Simulation summary

When LaYTa2O8 (space group C2) (biaxially strained by -2.4% in the (100) plane) is calculated with HSE06@PBE, the theoretical smallest direct gap is 5.940 eV.
When AlGaB4N6 (space group Pm) is calculated with r²SCAN, the theoretical band gap is 3.38 eV.
When Fe2Mn (space group I4/mmm) is calculated with r²SCAN, the net magnetization is 2.59 μB/atom.
We ran r²SCAN on NaLaPb2O6 (space group P4/mmm) and found that its volume per atom is 14.9 A^3/atom.
When YScN2 (space group C2/m) (biaxially strained by +1% in the (001) plane) is calculated with PET-MAD-S 1.6+D3(BJ) (machine-learned potential), the volume per atom is 13.1 A^3/atom.
When Ga3Al3As5Sb (space group P3m1) (+2% biaxial strain in the (0001) plane) is calculated with r²SCAN (remark: without LO-TO splitting), the highest Γ-point phonon frequency is 374 cm-1.
When WSeTe (space group P-6m2) is calculated with PBE+D3(BJ), the theoretical smallest direct gap is 0.735 eV.
We ran GGA-PBE on CdGeAs2 (space group Amm2) (+2% biaxial strain in the (001) plane) and found that its D(E) averaged from about 0.4 eV below to about 0.4 eV above EF is 0.305 states/eV per atom, its strain energy Es is 3.643 meV/atom and its direction-averaged in-plane stress σip (positive for tension) is 1.057 GPa.
We ran PET-MAD-S 1.6 (machine-learned potential) on ZrSiC2 (space group P63mc) and found that its minimum optical phonon frequency ω_min at the Γ point (imaginary modes negative) is 82.38 cm-1.
We ran GGA-PBE on SnSi7C8 (space group Pm) and found that its CBM effective mass is 0.36 m₀.
When rock-salt KBr (space group Fm-3m) is calculated with GW (G0W0@PBE), the theoretical smallest direct gap is 6.834 eV. Experiment gives it a band gap of 7.5 eV (NaCl structure, approximate value).
We ran MACE-MPA-0 (machine-learned potential) on titanium(IV) oxide-II (biaxially strained by -1.5% in the (100) plane) and found that its volume per atom is 10.4 A^3/atom. Experiment gives unstrained TiO2 (P42/mnm) a volume of 10.40 Å³/atom (diffraction).